(10-10) Sc3RuPt2 surface (#164), 11.8 Å film
functional: GAM
remark: doubtful: it includes the strain energy of another functional's geometry
γ_surf: 1.66 J/m2

CoNi2, (001) film, about 10 Å thick, with Pt for the outermost Ni
functional: HSE06
net magnetic moment μ: 1.18 μB per atom

(110) Li2CaGe surface (#225), 9.3 Å film
functional: r2SCAN
average nearest-neighbour interatomic distance: 2.757 angstrom
vertical distance between the film's topmost and bottommost nuclei: 10.09 angstrom
shortest interatomic distance: 2.520 angstrom

Pt2AuCu (P63/mmc)
functional: EAM (force field)
volume: 14.5 Å³/atom

Sn3Ge4 (C2/m)
functional: PET-MAD-S 1.6 (machine-learned potential)
B_0: 50 GPa

CaCu2P2 (#139)
functional: PBEsol
DOS within ~0.4 eV of E_F: 0.303 states/eV per atom

(10-11) Ag3Ga2 surface (#148), 12.0 Å film
functional: r2SCAN
electron work function: 4.39 eV

ordered ScOCl0.5Br0.5 (#25), two-dimensional structure, 1 layer
functional: HSE06+D3
cleavage energy: 0.16 J/m2

W3Ni2N (#213), v_W^{0} defect, 24-atom cell, from the pure elements
functional: PBEsol
formation energy: 2.40 eV

NaSr3TaO6 (#167), Ta_Na^{0} defect, 44-atom cell
functional: TASK
net magnetic moment of the simulation cell (spin only): 1.994 μB
largest atomic spin magnetic moment: 1.200 μB

(110) protactinium(IV) chloride surface (#141), 11.7 Å film
functional: HISS
largest atomic spin magnetic moment: 0.916 μB

Na2YTlBr6 (#146), Pb_Tl defect, 1 in 4
functional: vdW-DF-cx
net magnetic moment of the simulation cell (spin only): 1 μB
largest atomic spin magnetic moment: 0.779 μB

manganese diboride (#191), Al_B defect, 1 in 16
functional: r2SCAN
remark: doubtful
DOS within ~0.4 eV of E_F: 0.160 states/eV per atom
net magnetic moment of the simulation cell (spin only): 0.001 μB
largest atomic spin magnetic moment: 3.021 μB

Sc2IrCo (#123), Y_Sc defect, 1 in 16
functional: PBEsol
DOS within ~0.4 eV of E_F: 0.425 states/eV per atom
DOS spin polarization near E_F: 11.78 %
net magnetic moment of the simulation cell (spin only): 1.759 μB
largest atomic spin magnetic moment: 0.398 μB

LiTlZnSe2 (#12), Zn_Tl^{0} defect, 30-atom cell, from the pure elements
functional: PBEsol
formation energy: 1.45 eV

(11-20) CsIrS2 surface (#194), 3.8 Å film
functional: PBEsol
γ_surf: 0.52 J/m2

CaLa2Cu4Si4 (Immm), neutral La-on-Cu antisite (4-fold site), 33-atom cell
functional: PBEsol
DOS within ~0.4 eV of E_F: 0.486 states/eV per atom

6H-carborundum (#186), Mg_Si defect (site 3 of 3), 1 in 24
functional: LDA
remark: doubtful: it includes the strain energy of another functional's geometry
energy of substitution: 4.31 eV

Sr2AuCu (P21/m)
functional: r2SCAN
volume: 28.8 Å³/atom

TiMoGe4 (#12), v_Mo^{0} defect, 36-atom cell, from the pure elements
functional: HSE06
remark: doubtful: it includes the strain energy of another functional's geometry
formation energy: 3.20 eV

NpAl2 (#227)
functional: SOGGA
DOS within ~0.4 eV of E_F: 1.910 states/eV per atom
DOS spin polarization near E_F: 68.01 %
largest atomic spin magnetic moment: 3.815 μB
experimental value: ordered moment 1.51 μB (polycrystal, for Np, Mössbauer hyperfine field)

(010) YGe2NbO6 surface (#38), 9.3 Å film
functional: r²SCAN+D3(BJ)-ATM
E_vac − E_CBM: 3.25 eV

Sc2Mn2Ga2C (C2/m), (010) surface, 4.9 Å film
functional: HSE06
electron work function: 3.57 eV

BaSb2P (#12), K_Ba defect, 1 in 8
functional: HSE06
calculated largest E_g near the Fermi energy: 0.278 eV
calculated E_LUMO − E_HOMO: 0.000 eV